DFT results

HSE run on RhRuBa2Si2 (#115) (remark: doubtful: it relaxed to a cell whose proportions differ from the given one's by over 8%) finished: average volume per atom = 28.6 Å³ per atom
GGA-PBEsol run on Mn2HfGeN4 (Cm) (remark: not the ground state; without LO-TO splitting) finished: top zone-centre optical mode = 799 cm-1
r2SCAN+SOC run on CuAg3 (#139) finished: formation energy from the elements = 0.09 eV/atom
PBEsol+DMFT run on Ni4SiAs3 (#187) finished: largest long-lived d-shell local moment in the paramagnetic state = 0.058 μ_B, largest instantaneous d-shell moment m_inst = 1.010 μ_B, quasiparticle mass enhancement 1/Z = 1.167
PBEsol+U run on SnZr3O (#221) finished: lowest zone-center optical phonon frequency (negative if imaginary) = 122.6 cm-1
r2SCAN+D3(BJ) run on MgPd2Pt2 (#71) finished: formation energy from the elements = -0.42 eV/atom
HISS run on YPt2Pd (P4/mmm) (remark: without LO-TO splitting) finished: top zone-centre optical mode = 193 cm-1
MACE-MPA-0 (machine-learned potential) run on Al4W3VNb4 (#10) finished: G_Hill = 79.90 GPa, Young's modulus (Voigt–Reuss–Hill average) = 207.9 GPa, maximum phonon frequency at Γ (simulation cell) = 421.4 cm-1, NbVAl–NbWAl mixing energy (Imma endmembers as reference) = -3.137 meV per atom, VRH Poisson's ratio = 0.301, polycrystalline longitudinal elastic wave velocity vl = 5.568 km s⁻¹
r²SCAN run on Li2O (#136) finished: average volume per atom = 9.4 Å³ per atom [observed: Li2O (Fm-3m): volume = 8.18 Å³/atom (diffraction)]
HSE12s run on AlCo2Ge (#123), fixed Co2AlSi cell finished: lowest zone-center optical phonon frequency (negative if imaginary) = 199.4 cm-1
HSE run on InMg2NaSe3S (#8) finished: theoretical bandgap = 3.07 eV
HISS run on SrSiF (#166) finished: theoretical bandgap = 1.02 eV
vdW-DF-C09 run on CaLaPtCu (P3m1) finished: average volume per atom = 24.2 Å³ per atom
HSE06+BSE run on ZnMg3O4 (#47) finished: refractive index at λ = 589 nm from the Bethe–Salpeter equation = 1.912
r²SCAN run on Mn2CaP2 (#164) finished: theoretical bandgap = 0.00 eV
GGA-PBEsol run on Zr3AlC (Pm-3m) finished: average volume per atom = 18.0 Å³ per atom
r²SCAN run on SrGeP2 (#122) finished: formation energy from the elements = -0.68 eV/atom
rVV10 run on BiInCl6 (#149) (remark: without LO-TO splitting) finished: top zone-centre optical mode = 244 cm-1
LDA run on AlSrNaH6 (#216) finished: theoretical bandgap = 2.20 eV
GGA-PBEsol run on CdSr2H6 (#225) finished: electron effective mass = 0.44 mₑ
r²SCAN run on PdCr4 (#69) finished: formation energy from the elements = 0.36 eV/atom
r²SCAN run on InPd4Au (#156) finished: volumetric mass density = 12.44 g/cc, ⟨dNN⟩ = 2.753 angstrom, unit-cell parameter a = 2.930 angstrom, c = 13.24 angstrom, Pd-site bond length averaged over the 12 nearest neighbours = 2.855 angstrom
LDA run on HfVPtS6 (P3m1), on the lattice of HfNbPtS6 finished: near-Fermi-level density of states (DOS, window half-width ≈ 0.2 eV) = 0.295 states/eV per atom, spin polarization P close to the Fermi level = 74.52 %, maximum local spin moment = 1.055 μ_B
GGA-PBEsol run on beta-PbO2 (P42/mnm), -1.2% biaxial strain in the (100) plane (remark: without LO-TO splitting) finished: top zone-centre optical mode = 614 cm-1 [observed: unstrained PbO2 (P42/mnm): highest zone-centre phonon = 653 cm⁻¹ (Raman)]
SevenNet-l3i5 (machine-learned potential) run on GaIr2Sc (#225), (110)-plane biaxial strain: +2% finished: strain-induced change in total energy = 9.058 meV per atom, average in-plane normal stress (+ tensile, − compressive) = 4.522 GPa
TPSS run on Fe2CaSi2 (#139), [100] axis strained by +2%, remaining dimensions unchanged finished: theoretical bandgap = 0.00 eV
HSE run on Al2PdCuZr2 (#12) finished: average volume per atom = 16.8 Å³ per atom
LDA run on AlGaYLa (#38) finished: formation energy from the elements = -0.49 eV/atom
r2SCAN+SOC run on Ga2InTe2 (#8) finished: near-Fermi-level density of states (DOS, window half-width ≈ 0.4 eV) = 0.306 states/eV per atom
r2SCAN+rVV10 run on ScBi3Se6 (R3m) (remark: doubtful: it includes the strain energy of another functional's geometry) finished: formation energy from the elements = -0.79 eV/atom
PET-MAD-S 1.6 (machine-learned potential) run on MgSn5 (P-62m), +0.75% uniaxial strain along [0001] finished: average volume per atom = 26.1 Å³ per atom
r2SCAN+D3(BJ) run on Cu3ScY2O6 (#12) (remark: doubtful: it includes the strain energy of another functional's geometry) finished: formation energy from the elements = -2.59 eV/atom